compound; symmetry; system; theory; remark; result; measured
BaSrCuO2Br; R3m, no. 160; La incorporated on the Ba sublattice (La_Ba), substitution level 1/4; HSEsol; doubtful; "calculated widest gap in the density of states around E_F 3.236 eV; net spin magnetization integrated over the cell 0.498 μ_B; largest single-site spin moment (m_max) 0.013 μ_B"; -
soda niter (NaNO3); -; -; PBE0@PBE; -; "calculated widest gap in the density of states around E_F 6.062 eV; calculated electronic gap between occupied and empty levels 6.062 eV"; -
Ga4PAs3; Pmm2, no. 25; neutral interstitial Ga (Ga_i), cell size N_atoms = 32; DFT-PBE; -; "calculated widest gap in the density of states around E_F 0.728 eV; calculated electronic gap between occupied and empty levels 0.000 eV"; Ga4PAs3 (alloy, F-43m): band gap 1.72 eV (film, photoluminescence)
Sc2GaAlO6; Cm, no. 8; N incorporated on the O sublattice (N_O) (next to 1 Al, 1 Ga and 2 Sc), substitution level 1/24; HSE03; doubtful; calculated widest gap in the density of states around E_F 2.062 eV; -
niobium mononitride (NbN); I41md, no. 109; -; hybrid DFT (HSE06); -; "calculated widest gap in the density of states around E_F 0.950 eV; calculated electronic gap between occupied and empty levels 0.950 eV"; NbN (Fm-3m): band gap 0 eV (a metal, no gap)
MgCdHgTe3; P3m1, no. 156; -; DFT-PBEsol; -; "calculated widest gap in the density of states around E_F 0.230 eV; calculated electronic gap between occupied and empty levels 0.230 eV"; -
B2NP; P3m1, no. 156; neutral P on the N site (P_N), cell size N_atoms = 36; DFT-PBEsol; -; "calculated widest gap in the density of states around E_F 0.318 eV; calculated electronic gap between occupied and empty levels 0.318 eV"; -
tetragonal barium tin tetrafluoride; -; Ga incorporated on the Sn sublattice (Ga_Sn), substitution level 1/4; PBE0@PBE; doubtful; calculated widest gap in the density of states around E_F 2.639 eV; -
β-TaNO; P21/c, no. 14; -; DFT-PBE; -; "calculated widest gap in the density of states around E_F 1.919 eV; calculated electronic gap between occupied and empty levels 1.919 eV"; band gap 2.5 eV (approximate value)
YScNb2O8; P2, no. 3; neutral missing Nb atom (V_Nb) (4-fold site), cell size N_atoms = 24; hybrid DFT (HSE06); -; "calculated widest gap in the density of states around E_F 1.790 eV; calculated electronic gap between occupied and empty levels 0.265 eV; net spin magnetization integrated over the cell 5 μ_B; largest single-site spin moment (m_max) 0.938 μ_B"; -
lanthanum(III) oxide (La2O3); P-3m1, no. 164; neutral interstitial La (La_i), -1% biaxial strain in the (0001) plane, 30-atom supercell; DFT-PBE; doubtful: the moment doesn't fit the electron count, so bands are partly filled on this k-mesh; "calculated widest gap in the density of states around E_F 3.009 eV; calculated electronic gap between occupied and empty levels 0.000 eV"; undoped La2O3 (P-3m1): band gap 6.0 eV (approximate)
HfSnO4; Pmn21, no. 31; -; HSE06@PBE; -; "calculated widest gap in the density of states around E_F 3.776 eV; calculated electronic gap between occupied and empty levels 3.776 eV"; -
demicheleite-(I) (bismuth sulfide iodide); -; P incorporated on the S sublattice (P_S), substitution level 1/8; DFT (LDA); -; "calculated widest gap in the density of states around E_F 1.050 eV; calculated electronic gap between occupied and empty levels 0.094 eV"; undoped BiSI (Pnma): optical gap 1.64 eV (optical absorption)
Hf3TiS8; P2/m; neutral S vacancy (site 2 of 3), 24-atom cell; vdW-DF2; -; "calculated widest gap in the density of states around E_F 1.080 eV; calculated electronic gap between occupied and empty levels 0.000 eV"; -
MgZnSiO4; I212121; neutral Zn vacancy, 28-atom cell; PBE+D3; -; "calculated widest gap in the density of states around E_F 3.713 eV; calculated electronic gap between occupied and empty levels 0.000 eV"; -
antimony selenide iodide (SbSeI); Pnma, no. 62; Br incorporated on the I sublattice (Br_I), substitution level 1/8; r2SCANh; -; "calculated widest gap in the density of states around E_F 2.004 eV; calculated electronic gap between occupied and empty levels 2.004 eV"; undoped SbSeI (Pnma): band gap 1.66 eV
AlInN2; R-3m; neutral In-on-Al antisite, 28-atom cell; HSE06@PBE; -; "calculated widest gap in the density of states around E_F 2.993 eV; calculated electronic gap between occupied and empty levels 2.993 eV"; Al0.5In0.5N (alloy, wurtzite, P63mc): optical gap 2.56 eV (film, sputtered on sapphire, degenerate n-type 10^20-10^21 cm-3, Burstein-Moss shifted)
YSc3AlN5; Imm2, no. 44; -; hybrid DFT (HSE06); -; "calculated widest gap in the density of states around E_F 1.266 eV; calculated electronic gap between occupied and empty levels 1.266 eV"; -
BaClBr; P4/nmm; neutral Br vacancy, 24-atom cell; HSE06@PBE; -; "calculated widest gap in the density of states around E_F 4.303 eV; calculated electronic gap between occupied and empty levels 0.648 eV; net spin magnetization integrated over the cell 0.999 μ_B; largest single-site spin moment (m_max) 0.018 μ_B"; -
Si6GeC5; P31m; neutral Si vacancy (site 1 of 3), 36-atom cell; DFT-PBEsol; -; "calculated widest gap in the density of states around E_F 0.505 eV; calculated electronic gap between occupied and empty levels 0.000 eV"; -
Al2SeS; -; free-standing 2D crystal; DFT (r2SCAN); -; "calculated widest gap in the density of states around E_F 2.402 eV; calculated electronic gap between occupied and empty levels 2.402 eV"; -
sellaite (magnesium difluoride); -; -; PBE0@PBE; -; "calculated widest gap in the density of states around E_F 9.902 eV; calculated electronic gap between occupied and empty levels 9.902 eV"; optical gap 11.8 eV (single crystal)
In2Al3P4As; Cm, no. 8; Cd incorporated on the In sublattice (Cd_In), substitution level 1/6; DFT (LDA); -; "calculated widest gap in the density of states around E_F 1.266 eV; calculated electronic gap between occupied and empty levels 0.000 eV"; -
silicon dioxide (SiO2); C2, no. 5; neutral missing O atom (V_O) (site 3 of 5), cell size N_atoms = 24; PBE0@PBE; -; "calculated widest gap in the density of states around E_F 7.065 eV; calculated electronic gap between occupied and empty levels 7.065 eV"; undoped SiO2 (phase not stated): band gap 8.95 eV